When HfS3 (monoclinic ZrSe3-type, P21/m) is measured, the smallest direct gap is 2.3 eV (nanostructure, UV-vis-NIR absorption). Within optB86b-vdW, a two-dimensional (2D) nanosheet of HfS3 (hafnium sulfide) in P21/m, monoclinic (1 layer thick) is found to have a calculated minimum direct band gap of 1.135 eV.

Within HSE06@PBE, the (11-20) surface of GaAl2PAs2 in P3m1 (5.9 Å film) is found to have a calculated minimum direct band gap of 1.106 eV.

Measurements on bulk Ga2O3 (β, C2/m) find a smallest direct gap of 4.9 eV (ARPES). The (100) face of beta-Ga2O3 (17.9-Å-thick slab) was studied in GGA-PBE, where its calculated minimum direct band gap equals 2.239 eV.

The (001) face of KO4Br in I41/a, tetragonal (13.0-Å-thick slab) was studied in HSE06@PBE, where its calculated minimum direct band gap equals 5.196 eV.

The (010) surface of Ti2N2O in Cmc21 (12.0 Å film) was studied in DFT-LDA, where its calculated minimum direct band gap equals 2.023 eV.

Na2ClF in P4/mmm, tetragonal was studied in HSE, where its calculated minimum direct band gap equals 6.837 eV.

Within GGA-PBEsol, the (010) face of Al3AsSb2 in Imm2, orthorhombic (12.7-Å-thick slab) is found to have a calculated minimum direct band gap of 0.948 eV.

In the lab, bulk BaTa2O6 (tetragonal, P4/mbm) shows a band gap of 3.8 eV. The (100) face of BaTa2O6 (barium tantalum oxide) in Pbam, orthorhombic (12.2-Å-thick slab) was studied in HSE06@PBE, where its calculated minimum direct band gap equals 5.274 eV.

Measurements on WSSe (alloy, P63/mmc) find an optical gap of 1.77 eV (1 layer, micro-photoluminescence peak). A two-dimensional (2D) nanosheet of WSSe in Cm, monoclinic (2-layer-thick film) was studied in HSE06@PBE, where its calculated minimum direct band gap equals 2.035 eV.

A two-dimensional (2D) nanosheet of W2Mo3S3Se7 in Cm, monoclinic (1 layer thick) was studied in rVV10, where its calculated minimum direct band gap equals 1.477 eV.

The (11-20) face of SnSi2Ge3 in P3m1, trigonal (8.2 Å film with H-terminated surfaces) was studied in r²SCAN, where its calculated minimum direct band gap equals 1.431 eV.

SnSiO4 in Cmmm, orthorhombic was studied in DFT-LDA, where its calculated minimum direct band gap equals 1.563 eV.

Measurements on ZnSiP2 (I-42d) find a smallest direct gap of 2.96 eV (chalcopyrite, 298 K, at Gamma). Within HSE06@PBE, chalcopyrite-type ZnSiP2 is found to have a calculated minimum direct band gap of 2.052 eV.

Within WC, rhombohedral LaOF is found to have a calculated minimum direct band gap of 4.260 eV.

Within HSEsol, a two-dimensional (2D) nanosheet of ZrSnS4 (zirconium tin sulfide) in P2/m, monoclinic (2-layer-thick film) is found to have a calculated minimum direct band gap of 1.705 eV.

The (11-20) face of ilmenite MgSnO3 (10.7-Å-thick slab) was studied in GGA-PBE, where its calculated minimum direct band gap equals 1.307 eV.

As measured, PbO (P4/nmm) has a smallest direct gap of 2.84 eV (300 K, optical absorption). Within WC, alpha-PbO is found to have a calculated minimum direct band gap of 2.132 eV.

Within HSE03, HfNiSi in F-43m is found to have a calculated minimum direct band gap of 1.415 eV.

LiAuO in I4/mmm was studied in GGA-PBE, where its calculated minimum direct band gap equals 1.526 eV.

Within GGA-PBEsol, the (11-20) face of Ga2BAs3 in P3m1, trigonal (7.7-Å-thick slab) is found to have a calculated minimum direct band gap of 0.992 eV.

Within optB86b-vdW, the (11-20) face of Cd2SSe in P3m1, trigonal (8.4-Å-thick slab) is found to have a calculated minimum direct band gap of 1.705 eV.

The (11-20) surface of KNaI2 in R-3m (7.1 Å film) was studied in DFT-LDA, where its calculated minimum direct band gap equals 3.345 eV.

Experiment gives In0.25Ga0.75N (alloy, wurtzite, P63mc) a band gap of 2.71 eV (film, spectroscopic ellipsometry). Ga3InN4 (gallium indium nitride) in Cm, monoclinic was studied in HSE06@PBE, where its calculated minimum direct band gap equals 1.949 eV.

Experimentally, GaAlO3 (alloy, R-3c) has a band gap of 6.45 eV (film, XPS energy-loss onset). The (11-20) face of GaAlO3 (gallium aluminum oxide) in R3m, rhombohedral (10.8-Å-thick slab) was studied in HSE06@PBE, where its calculated minimum direct band gap equals 4.079 eV.